DFT results

Compound & Symmetry & Case & Theory & Remark & Highest spin moment of any atom [Bohr magnetons] & observed \\
\hline
Hg$_2$MnF$_4$ & Pbam & - & PBE+U & - & 4.660 & - \\
RbCoS2O8 & C2/m & - & PBE+U & - & 3.130 & - \\
MnCl$_3$ & P3$_2$12 & - & r²SCAN+rVV10 & not the ground state & 3.613 & - \\
rutile NiF$_2$ & P4$_2$/mnm & - & r²SCAN+rVV10 & - & 1.704 & ordered moment = 1.99 μB (rutile, powder, for Ni, neutron diffraction) \\
LaBiFe2O6 & R3 & spins ferromagnetic & rVV10+U & - & 4.295 & - \\
V$_{10}$CoBiSb$_4$ & I422 & - & PBE & - & 0.290 & - \\
Sb$_2$Ni$_2$Al$_2$O$_9$ & Pbam & - & PBE+U & - & 1.680 & - \\
LiCrS2 & C2/m & +1% uniaxial strain along [001] & r2SCAN & - & 2.872 & unstrained LiCrS2 (phase not stated): ordered moment = 2.26 μB (for Cr, 4.2 K) \\
Bi2TiFeO6 & Amm2 & - & rSCAN & - & 3.501 & - \\
NaCrSe$_2$ & R-3m & [0001]–[1-100] shear strain: +4.5% & SCAN & - & 3.068 & unstrained NaCrSe2 (R-3m): ordered moment = 2.3 μB (for Cr, neutron diffraction) \\
NiO & R-3m & (11-20) in-plane biaxial strain of +1.2% & WC & - & 1.300 & unstrained NiO (rhombohedral, R-3m): ordered moment = 2 μB (for Ni, neutron diffraction) \\
Mg$_3$Mn$_{18}$Sn$_7$ & R3 & - & PBE & - & 3.020 & - \\